r2SCAN+rVV10//rev-vdW-DF2 predicts that the reaction Ru(cymene)(chd)* → Ru(cyclo[C(CH(CH3)2)CHCHC(CH2)CHCH])(chd)* + H* on Ru(0001) precovered with 10.1 H per nm² (1.59 nm² cell, chd: 1,3-cyclohexadiene, cymene: p-cymene) (remark: the same calculation in rev-vdW-DF2 missed its lab check on clean surfaces' barriers; the search may have missed a lower arrangement of the layer; any barrier to entering the layer is left out) has an energy of the transition state relative to the gas-phase reactant of -1.50 eV. harmonic transition-state theory on RPBE//rev-vdW-DF2 predicts that MoOI* dissociation to MoI* + O* at the (321) surface of molybdenum has a log10 of the forward rate constant in s⁻¹ (200 °C) of 6.2, a log10 of the forward rate constant in s⁻¹ (300 °C) of 7.4, a log10 of the forward rate constant in s⁻¹ (400 °C) of 8.2 and a log10 of the backward rate constant in s⁻¹ (300 °C, per site at unit coverages) of 7.5. r²SCAN gives an O atom (bonded to 3 In at 2.07 to 2.18 Å) in a-InGaZnO4 (cooling rate 3 K/ps) (defect-free, melt-quenched sample 2) (remark: such values missed their lab check; a learned potential made the glass) a quadrupole coupling C_Q of ¹⁷O of 5.25 MHz and a field-gradient asymmetry η of 0.51. ωB97X-D3(BJ) gives the transition state of the gas-phase oxidative addition Ru(cymene) + H2O → RuH(cymene)(OH) (singlet path; cymene: p-cymene) a magnitude of the imaginary frequency of 1173 cm-1 and a total Hirshfeld charge on the first reactant's atoms of 0.14 e. rev-vdW-DF2 predicts that iridium monosilicide(100) (Pnma) (outer planes as cut: Si/Ir2/Si/Si at depths of 0.0/1.0/2.0/2.8 Å, axes: 5.6 × 3.3 × 6.3 Å) (remark: not checked against measurements) has a work function of 5.12 eV. When IrSi (Pnma) is measured, the work function is 5.08 eV (photoemission in UHV). PBEsol ΔSCF on r2SCAN+rVV10 geometries gives a C atom (in C3H10NOSi; bonded to 3 H and Si) of the adsorbed product of the step O-SiMe2(NMe2)* + H2O → O-SiMe(NMe2)(OH)* + CH4 (earlier: SiMe2(NMe2)2 binds at O-H and loses NMe2 as HNMe2) on (101) face of alpha-cristobalite SiO2 carrying 4.9 hydroxyls per square nanometre as single silanols (at a coverage of 0.61/nm²) (remark: not checked against measurements; the product may have lower forms) a core-level C 1s binding-energy shift (relative to C bonded to 3 H and Si in gaseous SiMe2(NMe2)2) of 0.53 eV. r²SCAN predicts that ruthenium monoaluminide (Pm-3m) (tensile axis ∥ [221], all other σ_ij = 0) (remark: not checked against measurements; run without spin, though a magnetic state lies lower at the highest stress; in r2SCAN an instability sets in before the peak) has an engineering tensile strain at the peak stress of 17.5 %. PBEsol ΔSCF on r2SCAN+rVV10 geometries predicts that a surface Ti atom (bonded to H and 5 N; 0.1 Å above the adsorbate-free surface's top heavy atom) beside reacted HBr (split into Br (on Ti) and H (on Ti)) on bare TiN(100) (coverage 0.86 per nm²) (remark: its lab check passed, but had no case like this; other products may be lower) has a core-level Ti 2p3/2 binding-energy shift (relative to the substrate's own line) of 0.13 eV. ωB97X-D3(BJ) gives gaseous BH(OiPr)⁺ (singlet, cation of: hydrido(isopropoxo)boron) a B-H distance (center to ligand) of 1.175 Å, a B-O distance of 1.209 Å and a H-B-O angle of 180 degrees. PBEsol ΔSCF on r2SCAN+rVV10 geometries gives a surface O atom (bonded to 2 Ti, and to Mo of the adsorbate; 0.2 Å above the adsorbate-free surface's top heavy atom) beside the adsorbed product of the step MoO2Cl2 → MoO2Cl* + Cl* on pristine anatase TiO2(101) (at a coverage of 0.86/nm²) (remark: its lab check passed, but had no case like this; the product may have lower forms) a core-level O 1s binding energy (from the vacuum level of the adsorbate-free surface, calibrated to one measured line) of 536.74 eV and a core-level O 1s binding-energy shift (relative to the substrate's own line) of 1.07 eV. r²SCAN predicts that nitrogen trapped by the aluminum vacancy in platinum dialuminide (Fm-3m) (N–Al coordination number 4, V_Al rearranged to V_Pt + Pt_Al, vacancy E_f included, references: NH3 (giving off H2) for N, the pure element for Al) (remark: not checked against measurements) has a solution energy (without zero-point energy) of 3.69 eV and a solution energy (with zero-point energy) of 3.26 eV. HSE predicts that fluorine incorporated in place of oxygen in an amorphous Ga-Zn-O network (Ga-to-Zn ratio of 1 to 2) (E_F at CBM, vs. ½F2 and ½O2, original O-site coordination: 1 Ga (1.92 Å) + 3 Zn (1.96, 1.99, 2.09 Å)) (remark: a learned potential made the glass; not checked against measurements; one site in one model; the ion has left its site, so it's more like an interstitial near a neutral vacancy; includes a lasting rearrangement of the glass) has a formation energy (charge -1) of -0.46 eV.